First-principles data

Compound	Symmetry	Case	Functional	Remark	Result	observed
Al2 Fe1 Mn1	-	(110)-oriented film, about 8 Å thick	DFT-PBEsol	-	cell parameter a 4.080 Å; b-axis length 5.769 Å; mean nearest-neighbor separation 2.515 Å; thickness d from the bottommost to the topmost atom 6.763 Å	-
BaSrAl4	F-43m	Ca substituting for Sr, 1 in 4	DFT-r2SCAN	-	cell parameter a 8.364 Å; ⟨d⟩ from the doped site to its 16 NNs 3.486 Å; relative change in mean atomic volume -1.110 %	-
Cd3 S5 Se1 Zn3	P1	Al_Zn center (site 1 of 3), 1 in 6	DFT-r2SCAN	-	cell parameter a 4.020 Å; b-axis length 6.689 Å; lattice parameter c 10.62 Å; ⟨d⟩ from the doped site to its 4 NNs 2.357 Å; relative change in mean atomic volume 1.771 %	-
BZO	I4/mcm	Pt_Zr center, 1 in 8	DFT-PBEsol	-	cell parameter a 5.868 Å; lattice parameter c 8.325 Å; ⟨d⟩ from the doped site to its 6 NNs 2.035 Å; relative change in mean atomic volume -1.654 %	-
B1 K2 Na1 P2	C2/m	-	DFT-r2SCAN	-	cell parameter a 12.54 Å; b-axis length 4.982 Å; lattice parameter c 12.09 Å	a = 12.561, b = 5.003, c = 12.092 Å (diffraction, on the paper's own axes)
Ag7 Al1	P4/mmm	Ge_Al center, 1 in 4	DFT-r2SCAN	-	cell parameter a 4.112 Å; lattice parameter c 8.071 Å; ⟨d⟩ from the doped site to its 12 NNs 2.895 Å; relative change in mean atomic volume 0.541 %	-
Al2 Au1 Pt1	P21/c	-	DFT-r2SCAN	doubtful: the k-mesh, or the interpolation on it, may be too coarse	cell parameter a 6.963 Å; b-axis length 6.391 Å; lattice parameter c 5.889 Å	-
silicon dioxide	C2	Se_Si center (site 4 of 4), 12.5% Se	DFT-PBEsol	-	cell parameter a 7.725 Å; b-axis length 11.25 Å; lattice parameter c 4.880 Å; ⟨d⟩ from the doped site to its 4 NNs 1.849 Å; relative change in mean atomic volume -2.909 %	-
B1 Se3 Te4 Y8	R-3m	-	DFT-r2SCAN	-	cell parameter a 8.305 Å; lattice parameter c 21.04 Å	-
Co2 Hf1 Si2	I4/mmm	Cu_Co center, 1 in 10	DFT-r2SCAN	-	cell parameter a 3.707 Å; lattice parameter c 9.584 Å; ⟨d⟩ from the doped site to its 4 NNs 2.277 Å; relative change in mean atomic volume 0.787 %	-
Cu1 K6 O8 Si2	P-1	-	DFT-HSE06	-	cell parameter a 6.238 Å; b-axis length 6.708 Å; lattice parameter c 7.543 Å	-
Al4 Au1 La2 Pt3	P-4m2	-	DFT-r2SCAN	-	cell parameter a 4.421 Å; lattice parameter c 10.17 Å	-
Ag2 In2 Se6 Si1	Cc	Pb_In center (site 1 of 2), 1 in 8	DFT-r2SCAN	-	cell parameter a 12.85 Å; b-axis length 7.525 Å; lattice parameter c 12.85 Å; ⟨d⟩ from the doped site to its 4 NNs 2.860 Å; relative change in mean atomic volume 0.836 %	-
Cu2 Hg1 Se2 Si1 Te2	C2	I_Se center, 1 in 8	DFT-r2SCAN	-	cell parameter a 12.69 Å; b-axis length 6.077 Å; lattice parameter c 6.056 Å; ⟨d⟩ from the doped site to its 4 NNs 2.882 Å; relative change in mean atomic volume 2.819 %	-
MgZn2Te3	Cc	-	DFT-HSE06	-	cell parameter a 7.655 Å; b-axis length 13.29 Å; lattice parameter c 7.641 Å; density ρ 4.871 g/cm3; mean nearest-neighbor separation 2.682 Å; lattice angle β of the conventional cell 109.3 deg	-
As1 Pd5 V1	P4/mmm	-	DFT-r2SCAN	-	cell parameter a 3.948 Å; lattice parameter c 6.962 Å	-